- Mn2CoAl (space group F-43m, no. 216), -1% uniaxial deformation along [001]: GGA-PBEsol (remark: doubtful; without LO-TO splitting) top zone-centre optical mode 384 cm^-1
- MgGa2S3Se (space group P1, no. 1): r²SCAN (remark: without LO-TO splitting) top zone-centre optical mode 360 cm^-1
- SrCa2As2 (space group P-3m1, no. 164), (0001) plane strained biaxially by +2.4%: r²SCAN (remark: without LO-TO splitting) top zone-centre optical mode 205 cm^-1
- CdPbS2 (space group P4/mmm, no. 123): HSEsol (remark: without LO-TO splitting) top zone-centre optical mode 184 cm^-1
- cubic zinc sulfide, strained +1.5% in shear between [110] and [001]: GGA-PBEsol (remark: without LO-TO splitting) top zone-centre optical mode 282 cm^-1 [experiment: unstrained ZnS (F-43m): highest zone-centre phonon = 277.5 cm⁻¹ (16 K, Raman scattering)]
- Sn2Ge5C (space group Cmm2, no. 35), (100) plane strained biaxially by +0.8%: PET-OMat-S (machine-learned potential) (remark: without LO-TO splitting) top zone-centre optical mode 455 cm^-1
- Sc3In3TiSe8 (space group R-3m, no. 166): GGA-PBEsol (remark: without LO-TO splitting) top zone-centre optical mode 287 cm^-1
- Sc3GaPb (space group Pm-3m, no. 221): DFT-LDA (remark: without LO-TO splitting) top zone-centre optical mode 363 cm^-1
- tetragonal CHN (space group I4mm), at 4.5 GPa: r²SCAN+D3(BJ) (remark: without LO-TO splitting) top zone-centre optical mode 3170 cm^-1
- KAg2AsCl6 (space group R-3, no. 148): r²SCAN (remark: without LO-TO splitting) top zone-centre optical mode 255 cm^-1
- BaZn3Al4 (space group P4/mmm, no. 123): PET-MAD-S 1.6 (machine-learned potential) (remark: without LO-TO splitting) top zone-centre optical mode 280 cm^-1
- HfSH2 (space group Pmn2_1, no. 31): HSE (remark: without LO-TO splitting) top zone-centre optical mode 1510 cm^-1
- BaAg2Si2 (space group I4/mmm, no. 139), under biaxial strain of +2% in the (110) plane, other dimensions fixed: HSE (remark: without LO-TO splitting) top zone-centre optical mode 354 cm^-1
- CaAlGaSe4 (space group Ama2, no. 40): r²SCAN (remark: without LO-TO splitting) top zone-centre optical mode 397 cm^-1
- PdCu2In (space group P4/mmm): GGA-PBEsol (remark: without LO-TO splitting) top zone-centre optical mode 214 cm^-1
- Re5Ga (space group Cmmm): GGA-PBEsol (remark: without LO-TO splitting) top zone-centre optical mode 212 cm^-1